Crystal & Space group & Case & Functional & Result & experimental value \\
\hline
AuCuSn2 & P-3m1, trigonal & - & SevenNet-0 (machine-learned potential) & arithmetic mean of the Voigt and Reuss shear moduli 14.55 GPa; polycrystalline Young's modulus (Hill) 41.00 GPa; elastic stiffness c11 93.45 GPa; elastic stiffness c12 73.72 GPa; elastic stiffness c13 60.22 GPa; elastic stiffness c33 102.5 GPa & - \\
hexagonal close-packed elemental magnesium & - & at 2 GPa & GGA-PBEsol & lattice parameter along the a axis 3.138 Å; c-axis lattice parameter 5.027 Å; crystallographic density Dx 1.883 g/cc; mean nearest-neighbour distance 3.098 Å; minimum distance from Mg to its nearest neighbors 3.098 Å; maximum distance from Mg to its first-shell neighbors 3.138 Å & Mg (cph, P63/mmc) at ambient pressure: a = 3.21, c = 5.21 Å; Mg (hex, P63/mmc) at ambient pressure: density 1.74 g/cm³ \\
pyrite-type osmium diselenide & - & - & PET-OMAD-S (machine-learned potential) & volume 17.4 Å³ per atom & volume 17.52 Å³/atom (diffraction) \\
B2 CaCd & Pm-3m, cubic & - & SCAN & DOS near EF (about ±0.2 eV) 0.573 states/eV per atom; avg. Fermi velocity vF 8.181 10⁵ m/s & - \\
Janus SnSSe & P3m1, trigonal & +2% equibiaxial strain in (0001) & GW (G0W0 from PBE) & calculated band gap Eg 1.06 eV & SnSSe (alloy, P-3m1): band gap 1.59 eV (nanostructure, diffuse reflectance) \\
TaMo2 & I4/mmm, tetragonal & - & GGA-PBEsol & elastic stiffness c13 166.2 GPa; elastic stiffness c33 436.3 GPa; elastic stiffness c44 103.1 GPa; νH 0.305; polycrystalline longitudinal sound velocity 5.678 km s⁻¹; isotropic aggregate VS 3.008 km s⁻¹ & - \\
MoW2 & P-3m1, trigonal & - & GGA-PBEsol & DOS near EF (about ±0.2 eV) 0.502 states/eV per atom; avg. Fermi velocity vF 7.803 10⁵ m/s; intraband plasma frequency ωp (isotropic average) 7.928 eV; Drude plasma frequency for light polarized in the basal plane 7.904 eV; Drude plasma frequency for light polarized along c 7.976 eV; direction-averaged ρλ 7.382 10⁻¹⁶ Ω m² & - \\
LuAg2 & I4/mmm & - & PET-OMAD-S (machine-learned potential) & volume 19.7 Å³ per atom & - \\
TiNbN2 & P-6m2, hexagonal & - & r²SCAN & DOS near EF (about ±0.2 eV) 0.605 states/eV per atom; avg. Fermi velocity vF 2.386 10⁵ m/s; arithmetic mean of the Voigt and Reuss shear moduli 181.9 GPa; polycrystalline Young's modulus (Hill) 453.7 GPa; elastic stiffness c11 553.6 GPa; elastic stiffness c12 185.0 GPa & - \\
ordered Cd0.75Hg0.25S & P-43m, cubic & - & LDA & volume 24.1 Å³ per atom & - \\
rock-salt barium monosulfide & Fm-3m, cubic & at 6 GPa & rSCAN & volume 29.9 Å³ per atom & BaS (Fm-3m) at ambient pressure: volume 32.58 Å³/atom (diffraction) \\
WSi & P-6m2 & - & r²SCAN & DOS near EF (about ±0.2 eV) 0.308 states/eV per atom; avg. Fermi velocity vF 5.059 10⁵ m/s & - \\